compound & symmetry & case & measured & functional & remark & volume per atom [Å3/atom] \\
\hline
Ru3Al2Si & Cmmm & - & - & PBEsol & - & 13 \\
hexagonal W2RuN & P-6m2, No. 187 & - & - & BLYP & - & 13 \\
Ta5Pt & Cmmm & - & - & PET-OMat-S (machine-learned potential) & - & 18 \\
orthorhombic ordered InAs0.8Sb0.2 & Imm2, No. 44 & - & - & r2SCAN+D3(BJ)-ATM & - & 29 \\
fluorite-type cobalt disilicide & - & (110) plane strained biaxially by +2% & unstrained CoSi2 (Fm-3m): volume 12.87 Å³/atom (diffraction) & r2SCAN+rVV10 & - & 13 \\
trigonal RbLiZnF6 & P312, No. 149 & under uniaxial strain of +0.75% in the [0001] direction & - & r2SCAN & - & 15 \\
tetragonal ordered Sc3Hf0.5Zr0.5Cu2 & I4/mmm, No. 139 & - & - & PBEsol & - & 18 \\
hexagonal K2TiH6 & P-62m, No. 189 & - & - & PBEsol & - & 11 \\
trigonal TiTaGaC & P-3m1, No. 164 & (0001) plane strained biaxially by +1.5% & - & MACE-MPA-0 (machine-learned potential) & - & 14 \\
monoclinic ordered Ba0.5Sr0.25Ca0.25S & P2/m, No. 10 & under uniaxial strain of +2.25% in the [100] direction & - & r2SCAN & - & 29 \\
triclinic RbSnScF6 & P1, No. 1 & - & - & PET-MAD-S 1.6 (machine-learned potential) & doubtful & 17 \\
tetragonal Rb2NiBr5 & I4mm, No. 107 & - & - & r2SCAN & - & 34 \\